Fe5Ni4Si3 in No. 44, ordered Imm2 structure with 83% unlike-atom pairs / DFT-PBEsol / density of states within about 0.4 eV of the Fermi level: 1.010 states/eV per atom / spin polarisation near the Fermi level: -28.07 % / largest spin moment on one atom: 1.454 μB / energy relative to the Imm2 order with 67% unlike pairs: 28.41 meV/atom
HfZrNb2O8 in No. 8 / SevenNet-0 (machine-learned potential) / volume: 13.7 Å³/atom
YScCu2O4 in P-3m1, -2.4% biaxial strain in the (0001) plane / TASK / mean electron mass: 0.96 m_e
CdZr3N in No. 63 / DFT (LDA) / density of states within about 0.2 eV of the Fermi level: 0.597 states/eV per atom
Bi2RuFeO6 in No. 123 / r2SCAN+rVV10 / net moment: 0.62 μB/atom
zinc-blende InSb / TPSS / energy of formation: -0.07 eV/atom; vs measured: formation enthalpy = -30.5 kJ/mol (zincblende, 300 K)
HfSiO4 in No. 216, ε_[110] = +2.4%, uniaxial / MACE-MPA-0 (machine-learned potential) / volume: 23.5 Å³/atom; vs measured: unstrained HfSiO4 (I41/amd): volume = 10.73 Å³/atom (diffraction)
Ti2Mn4Al3 in No. 164 / DFT-PBEsol / net moment: 0.33 μB/atom
Al3VC2P2 in P-3m1 / PET-MAD-S 1.6 (machine-learned potential) / shear modulus (Hill average): 68.59 GPa / Young's modulus (Hill average): 180.8 GPa / elastic constant C11: 289.0 GPa / elastic constant C12: 100.4 GPa / elastic constant C13: 89.82 GPa / elastic constant C33: 353.4 GPa
ScInCS in No. 10, ε_[001] = +1%, uniaxial / OFR2 / density of states within about 0.2 eV of the Fermi level: 0.147 states/eV per atom
MnRh2WO8 in No. 65, under biaxial strain of -1.2% in the (100) plane / DFT-HSE06 / largest spin moment on one atom: 3.033 μB
Ga2PSb in No. 156, ordered P3m1 structure with 12% unlike-atom pairs / HISS+SOC (remark: doubtful: it includes the strain energy of another functional's geometry) / energy relative to the P3m1 order with 25% unlike pairs: -4.010 meV/atom
InGa3Al2N6 in C222, -3% biaxial strain in the (001) plane, other dimensions held / DFT-r2SCAN / energy relative to the unstrained cell: 29.47 meV/atom / mean in-plane stress, positive in tension: -14.36 GPa
alpha-Zn3P2 in P42/nmc, -2% biaxial strain in the (001) plane / DFT-HSE06 / strain normal to the (001) plane: 1.897 %
C12H6Se6 in No. 15 / rVV10 / mean electron mass: 2.24 m_e
In3GaSb4 in No. 24 / DFT-r2SCAN / energy of formation: -0.23 eV/atom
Hf5W4 in No. 139 / BEEF-vdW / density of states within about 0.2 eV of the Fermi level: 1.177 states/eV per atom
SnSb2O6 in No. 15 / DFT-PBEsol / volume: 12.8 Å³/atom
BaSrCrSnO6 in F-43m / HSEsol / net moment: 0.20 μB/atom
FeIr4In3 in No. 123, under biaxial strain of -2.4% in the (001) plane / GAM (remark: doubtful: it relaxed to a cell whose proportions differ from the given one's by over 8%) / net moment: 0.59 μB/atom
Pd3Pt9Al4 in No. 38 / DFT-PBEsol / volume: 14.5 Å³/atom
Pd6BiAs in R-3m, +0.75% uniaxial strain along [0001] / DFT-PBEsol / volume: 16.0 Å³/atom
NbIr3 in P63/mmc / BEEF-vdW / density of states within about 0.2 eV of the Fermi level: 0.412 states/eV per atom
Sc2Se3 in No. 70, ε_[001] = +1.5%, uniaxial / DFT-r2SCAN / lattice constant a: 7.696 Å / lattice constant b: 10.87 Å / lattice constant c: 23.45 Å / density: 4.425 g/cm³ / mean distance to the nearest neighbour: 2.694 Å / shortest distance from Se to its first shell of neighbours: 2.689 Å; vs measured: Sc2Se3 (Fddd): a = 7.668, b = 10.846 Å (diffraction cell quoted from ICSD 651804, on the paper's own axes); unstrained Sc2Se3 (Sc2S3 type, orthorhombic, Fddd): density = 4.55 g/cm³ (298 K)
Y3Rh2PdIn3 in No. 189 / DFT-r2SCAN / energy of formation: -0.87 eV/atom
BaAl2ZrO6 in No. 123 / MACE-MPA-0 (machine-learned potential) / shear modulus (Hill average): 109.6 GPa / Young's modulus (Hill average): 272.2 GPa / elastic constant C11: 286.4 GPa / elastic constant C12: 153.6 GPa / elastic constant C13: 100.5 GPa / elastic constant C33: 298.6 GPa
Ag2CdSnTe4 in No. 121 / DFT-PBEsol / lowest optical phonon at the zone centre (negative if imaginary): 27.61 cm⁻¹ / reflectance at 589 nm: 30.26 % / refractive index at 589 nm: 3.215 / extinction coefficient at 589 nm: 0.822 / refractive index at 193 nm: 1.206 / extinction coefficient at 193 nm: 2.010
CdInBr3 in No. 62 / DFT-PBEsol / hole mass (harmonic mean over directions): 1.620 m_e
CaAgBi in No. 129 / DFT-r2SCAN / calculated band gap: 0.00 eV
KOsAlH6 in P312 / GW (G₀W₀@r2SCAN) / calculated band gap: 4.00 eV
Ta4Hf5 in P-3m1 / DFT-r2SCAN (remark: without LO-TO splitting) / top optical phonon: 168 cm-1
AuSb3O6 in No. 10 / DFT-PBEsol (remark: doubtful: the gap is so narrow that the bands may be inverted) / hole mass (harmonic mean over directions): 1.692 m_e